Calculated properties

With rVV10, we obtain for Hf2ZrS3Se3 in P31m a theoretical widest gap near the Fermi level of 0.650 eV and a theoretical gap between filled and empty levels of 0.650 eV. With vdW-DF-cx, we obtain for neutral O in an interstitial position (O_{i}) in In7GaSe7S in Pm, #6 (32-atom cell) a theoretical widest gap near the Fermi level of 0.556 eV and a theoretical gap between filled and empty levels of 0.556 eV. With PBE0, we obtain for Cd-site Mg (Mg_{Cd}) (next to 1 Se and 3 Te) in Cd2SeTe in P3m1, #156 (1 in 16) a theoretical widest gap near the Fermi level of 1.758 eV and a theoretical gap between filled and empty levels of 1.758 eV. With r²SCANh, we obtain for Mg-site Co (Co_{Mg}) in MgGeO3 ilmenite (1 in 8) a theoretical widest gap near the Fermi level of 3.789 eV, a theoretical gap between filled and empty levels of 3.789 eV, a net spin moment of the cell of 3 μB and a largest spin moment on one atom of 2.653 μB. Measurements on undoped MgGeO3 (Pbca) find an optical gap of 5.68 eV (polycrystal, 295 K, diffuse reflectance). Calculations on Nb-site Li (Li_{Nb}) in fergusonite YNbO4 in C2/c, #15 (1 in 8) with HSE06 hybrid DFT (remark: doubtful) yield a theoretical widest gap near the Fermi level of 2.651 eV. Experimentally, undoped YNbO4 (C2/c) has a band gap of 4.1 eV (powder, absorption edge and luminescence excitation). With SCAN, we obtain for the lithium copper tantalum selenide LiCu2TaSe4 in P-42m, #111 a theoretical widest gap near the Fermi level of 1.696 eV and a theoretical gap between filled and empty levels of 1.696 eV. Calculations on InGa3As4 in Pm with HSE12 yield a theoretical widest gap near the Fermi level of 1.069 eV and a theoretical gap between filled and empty levels of 1.069 eV. When In0.25Ga0.75As (alloy, F-43m) is measured, the band gap is 1.18 eV (film, strained on GaAs, optical measurement). Calculations on a neutral Zr vacancy in a sheet of HfZrSSe3 (48-atom cell) with r2SCAN meta-GGA yield a theoretical widest gap near the Fermi level of 1.212 eV and a theoretical gap between filled and empty levels of 1.212 eV. Calculations on a neutral vacant Ge site (Va_{Ge}) in AgBGeO4 in I-4, #82 (28-atom cell) with RS-DDH yield a theoretical widest gap near the Fermi level of 2.751 eV, a theoretical gap between filled and empty levels of 0.000 eV, a net spin moment of the cell of 2 μB and a largest spin moment on one atom of 0.389 μB. Calculations on a neutral F vacancy (site 3 of 6) in NiV2F12 in P-1 (45-atom cell) with DD-r²SCANH (remark: doubtful) yield a theoretical widest gap near the Fermi level of 3.609 eV. Calculations on neutral antisite Al on the Ga sublattice (Al_{Ga}) in gallium aluminum nitride GaAl3N4 in I-42m, #121 (40-atom cell) with DD-r²SCANH yield a theoretical widest gap near the Fermi level of 5.492 eV and a theoretical gap between filled and empty levels of 5.492 eV. In experiments on Al0.75Ga0.25N (alloy, wurtzite, P63mc), the band gap is 5.25 eV (film, 300 K, deep-UV photoluminescence). With HSE06 hybrid DFT, we obtain for Al6C3N2 in R-3m, #166 (remark: doubtful) a theoretical widest gap near the Fermi level of 0.432 eV. With DD-r²SCANH, we obtain for Zn-site Hg (Hg_{Zn}) in zinc selenide ZnSe (1 in 27) a theoretical widest gap near the Fermi level of 2.734 eV and a theoretical gap between filled and empty levels of 2.734 eV. In experiments on undoped ZnSe (zincblende, F-43m), the band gap is 2.7 eV (298 K). Calculations on F-site Se (Se_{F}) (site 3 of 5) in strontium tantalum fluoride SrTaF7 in P21/m, #11 (1 in 28) with DD-r²SCANH (remark: doubtful) yield a theoretical widest gap near the Fermi level of 5.003 eV. With r²SCAN+D3(BJ)-ATM, we obtain for the magnesium zinc oxide Mg3ZnO4 in C2/m, #12 a theoretical widest gap near the Fermi level of 3.106 eV and a theoretical gap between filled and empty levels of 3.106 eV. Calculations on Bi-site Cd (Cd_{Bi}) in cesium bismuth chloride Cs3Bi2Cl9 in P321, #150 (1 in 4) with TASK yield a theoretical widest gap near the Fermi level of 4.326 eV and a theoretical gap between filled and empty levels of 0.000 eV. Experimentally, Cs3Bi2Cl9 (Pnma) has an optical gap of 3.28 eV (the energy of the exciton peak, at room temperature, by spectroscopic ellipsometry, on a single crystal).